DFT results

INaNiO6 (#149) by HISS -> theoretical E_g 4.0 eV
BiCaMg (#139) by HSEsol -> theoretical E_g 0.0 eV
As2Li9Sb (#71) by GW (G₀W₀@HSE06) -> theoretical E_g 1.7 eV
cesium hexafluoroaurate(V) (CsAuF6) (#166) by HSE12 -> theoretical E_g 5.3 eV
BiCdMgSbSr (#8) by RS-DDH+SOC -> theoretical E_g 0.2 eV
Pd4Au3 (Immm), (010) surface, 5.9 Å film by GGA-PBEsol -> theoretical E_g 0.0 eV
Be3Mg3NiO8 (#12) by WC -> theoretical E_g 1.5 eV
MgSSe2Zn2 (#8) by HSE06 -> theoretical E_g 2.9 eV
Ir4RuY5 (#123) by HSE06 -> theoretical E_g 0.0 eV
AuTa, slab cut parallel to the (101) plane, slab thickness ca. 8 Å, Miller indices {221} referred to the underlying cubic lattice by HSE06 -> theoretical E_g 0.0 eV
LaAgCu, (110) film, about 8 Å thick (on the ordered crystal's own axes), with Lu for the outermost La by HSE06 -> theoretical E_g 0.0 eV
FeNb2STe5 (#8) by HSE06 -> theoretical E_g 0.0 eV
ilmenite-type ZnSnO3 (R-3), (10-11) surface, 4.4 Å film by HISS -> theoretical E_g 4.1 eV [experiment: bulk ZnSnO3 (R-3): band gap 3.7 eV (powder, optical absorption)]
cubic CaZrF6 (Fm-3m), (001) surface, 8.5 Å film by HSE06 -> theoretical E_g 9.1 eV
(001) Fe4Mn surface (#69), t_film = 9.9 Å by HSEsol -> theoretical E_g 0.0 eV
Sn3S3Se2Te (Cm) by LDA -> theoretical E_g 0.0 eV